Calculated properties

B2 NaCl (space group Pm-3m, no. 221) / GW (G₀W₀@PBEsol) / computed smallest direct gap 7.146 eV [experimental value: NaCl (Fm-3m): band gap 8.5 eV]
Cd2ZnS2Se (space group P3m1, no. 156), +1.2% [11-20] uniaxial strain / revPBE+D3 / computed smallest direct gap 1.120 eV
PbSiO3 (space group Pm-3m, no. 221), (111) biaxial strain, ε_∥ = +1.6%, ε_⊥ = 0 / HSE06@PBE / computed smallest direct gap 4.319 eV
normal spinel MgGa2O4, (001) biaxial strain, ε_∥ = +2%, ε_⊥ = 0 / PBE / computed smallest direct gap 2.774 eV
Ga2AlN3 (space group P3m1, no. 156), +1.5% [11-20] uniaxial strain / GW (G₀W₀@PBEsol) / computed smallest direct gap 3.724 eV [experimental value: Ga2AlN3 (alloy, P63mc): band gap 4.09 eV (film, photoluminescence peak)]
CaMg2Sb2 (space group P-3m1, no. 164) / GLLB-SC / computed smallest direct gap 2.503 eV
Cd3S2Se (space group P3m1) / PBE+D3(BJ) / computed smallest direct gap 0.708 eV
ordered Mg0.5Zn0.5O (space group R3m, no. 160), (10-10) biaxial strain, ε_∥ = +2%, ε_⊥ = 0 / LDA / computed smallest direct gap 1.427 eV [experimental value: Mg0.5Zn0.5O (alloy, P63mc): band gap 4.5 eV (film)]
ferroelectric LiTaO3 (space group R3c), +1.5% biaxial strain in the (0001) plane / r²SCAN0 / computed smallest direct gap 6.326 eV [experimental value: unstrained LiTaO3 (R3c): smallest direct gap 4.9 eV (298 K)]
Pb2AlNbO6 (space group P4/mmm, no. 123), (001) biaxial strain, ε_∥ = +1.5%, ε_⊥ = 0 / GLLB-SC / computed smallest direct gap 2.054 eV
Na3InF6 (space group Fm-3m) / PBEsol / computed smallest direct gap 4.811 eV
MgSc2S4 (space group Fd-3m, no. 227), lattice parameters set to MgIn2S4 values / HSE03 / computed smallest direct gap 2.445 eV [experimental value: unstrained MgSc2S4 (Fd-3m): band gap 3.0 eV (powder, 300 K, optical)]
anti-CdCl2-type Cs2O, (0001) biaxial strain, ε_∥ = +2%, ε_⊥ = 0 / HSE06 / computed smallest direct gap 2.436 eV [experimental value: unstrained Cs2O (R-3m): smallest direct gap 2.2 eV (powder, 4.2 K, optical absorption)]
CaH2O2, 2D form / HSE06@PBE / computed smallest direct gap 5.367 eV
wurtzite AlSb, shear strain of +4.5% between the [1-100] and [0001] directions / B3LYP / computed smallest direct gap 2.132 eV [experimental value: unstrained AlSb (zincblende, F-43m): smallest direct gap 2.22 eV (298 K, electroreflectance)]
ordered Cd0.25Mg0.75O (space group Cm, no. 8) / PBE0@PBE / computed smallest direct gap 3.967 eV
Sc2GaN3 (space group P-3m1, no. 164) / PBEsol / computed smallest direct gap 1.952 eV
ordered PbSe0.25Te0.75 (space group R-3m, no. 166), +3% [11-20] uniaxial strain / HSE06 / computed smallest direct gap 1.126 eV
InGe2TaO6 (space group P4/mmm, no. 123) / HSE06@PBE / computed smallest direct gap 2.902 eV
ScLuAl2O6 (space group P21/c), at 3 GPa / PBEsol / computed smallest direct gap 3.090 eV
Pb2ZrTiO6 (space group P4/mmm), at 3 GPa / r2SCAN / computed smallest direct gap 2.025 eV
ordered AlSe0.5S0.5 (space group P-6m2, no. 187), (0001) biaxial strain, ε_∥ = +2.25%, ε_⊥ = 0 / revPBE+D3(BJ) / computed smallest direct gap 1.952 eV
ordered Sc0.25In0.25Al0.5N (space group P3m1, no. 156), lattice parameters set to ScGaAl2N4 values / PBEsol0 / computed smallest direct gap 3.697 eV
Sr2Zr2O5Te (space group I422, no. 97), external pressure of 2 GPa / TPSS / computed smallest direct gap 1.605 eV